First-principles data

According to SevenNet-l3i5 (machine-learned potential), VMoC in R3m has a lowest optical phonon at the zone centre (negative if imaginary) of 173.6 cm⁻¹. At the PBEsol on HSE06 bands + spin-orbit coupling level, zinc-blende AlP in F-43m shows an electron mobility at 300 K (mean over directions) of 524.0 cm²/(V s) and a hole mobility at 300 K (mean over directions) of 97.24 cm²/(V s). As measured, it has an electron mobility of 80 cm²/(V s) (295 K, Hall mobility). According to DFT (PBEsol), AlBAs₂ in P-4m2 has a lattice constant a of 3.642 Å, a lattice constant c of 5.415 Å, a density of 4.339 g/cm³, a mean distance to the nearest neighbour of 2.212 Å, a shortest distance from Al to its first shell of neighbours of 2.402 Å and a longest distance from Al to its first shell of neighbours of 2.402 Å. According to r2SCAN meta-GGA, Au₂AgIn in P3m1 (remark: doubtful) has a density of states within about 0.2 eV of the Fermi level of 0.240 states/eV per atom.